Simulation summary

monoclinic C7H11NO4 (space group No. 4), external pressure of 1 GPa by HSE06+D3(BJ) → calculated band gap Eg 6.36 eV
orthorhombic Fe2Pd3Pt3 (space group No. 69) by HSE → calculated band gap Eg 0.00 eV
trigonal Y3Sb2Te (space group No. 164) by OFR2 → calculated band gap Eg 0.00 eV
triclinic Sn4Ge4SeSTe6 (space group No. 2), (001) in-plane biaxial strain of +2.4%, no out-of-plane cell relaxation by HSE → calculated band gap Eg 0.49 eV
orthorhombic RhNiAgIn3 (space group No. 38) by GGA-PBEsol → calculated band gap Eg 0.00 eV
Ir4B (space group R-3m) by HSE → calculated band gap Eg 0.00 eV
hexagonal Mo2Ir3Ni3 (space group No. 187) by LDA → calculated band gap Eg 0.00 eV
triclinic CuV2O6 (copper metavanadate) (space group No. 2), (001) in-plane biaxial strain of -2.4% by PBEsol+DMFT → calculated band gap Eg 2.23 eV
CuTe (space group P4/nmm) by HSE → calculated band gap Eg 0.00 eV
tetragonal VMn2Si (space group No. 123), (001) in-plane biaxial strain of +3%, no out-of-plane cell relaxation by WC → calculated band gap Eg 0.00 eV
trigonal TaSn3SSe7 (space group No. 156), (0001) in-plane biaxial strain of +0.5% by HSE06+D3(BJ) → calculated band gap Eg 0.00 eV
trigonal Au7Ni2 (space group No. 162), -1% [1-100] uniaxial strain by r²SCAN → calculated band gap Eg 0.00 eV
InYSe2 (space group Cmme), on the lattice of InYS2 by HSE → calculated band gap Eg 0.00 eV
TiV2Cr (space group Fm-3m) by LAK → calculated band gap Eg 0.00 eV
Ta3CoAu2Zn6 (space group Cmmm) by optB86b-vdW (remark: not the ground state) → calculated band gap Eg 0.00 eV
WCo (space group Pm-3m) by PBEsol+DMFT (remark: not the ground state) → calculated band gap Eg 0.00 eV
orthorhombic Y2ScInN4 (space group No. 47) by SCAN0 → calculated band gap Eg 2.75 eV
D019 Ni3Sn, ε = +3% along [11-20], all other strain components zero by GGA-PBEsol → calculated band gap Eg 0.00 eV [experiment: unstrained Ni3Sn (P63/mmc): band gap = 0 eV (metallic, no gap)]
Ni7Ge (space group P-6m2), +3.6% biaxial strain in the (0001) plane by rVV10 → calculated band gap Eg 0.00 eV
rhombohedral K3TaSeTe3 (space group No. 160) by revM11 → calculated band gap Eg 6.23 eV
hexagonal ScSnN (space group No. 187) by GGA-PBEsol → calculated band gap Eg 0.00 eV
rhombohedral LAO (space group No. 167), +1.5% [0001]/[11-20] shear strain by GGA-PBEsol (remark: doubtful: two programs disagree under PBEsol) → calculated band gap Eg 3.75 eV [experiment: unstrained LaAlO3 (perovskite, R-3c): band gap = 5.6 eV]
SrInB2O6 (space group R-3) by AM05 → calculated band gap Eg 0.00 eV
Nb3TiSi2Sn2 (space group P3m1) by HISS → calculated band gap Eg 0.00 eV
trigonal Cd2Al2Se3Te2 (space group No. 164), (0001) in-plane biaxial strain of +1.5% by r²SCAN0 → calculated band gap Eg 2.82 eV
cubic MgAuSb (space group No. 216) by HSE → calculated band gap Eg 0.00 eV
tetragonal MnAuLi (space group No. 107), spin spiral with a rotation angle of 120° by GGA-PBEsol → calculated band gap Eg 0.00 eV
tetragonal Cd5S4Se (space group No. 87), +1% [001] uniaxial strain by r²SCAN → calculated band gap Eg 0.49 eV
ScMn2Ga5 (space group I4/mmm), spins ferromagnetic by GGA-PBEsol → calculated band gap Eg 0.00 eV
orthorhombic Mn2Au5Si (space group No. 55) by HISS → calculated band gap Eg 0.00 eV
orthorhombic C6H2Br2N2O (space group No. 19), external pressure of 1 GPa by DD-r²SCANH → calculated band gap Eg 3.94 eV
monoclinic ScCl3 (scandium(III) chloride) (space group No. 14), external pressure of 8 GPa by GW (G0W0@r²SCAN) → calculated band gap Eg 4.84 eV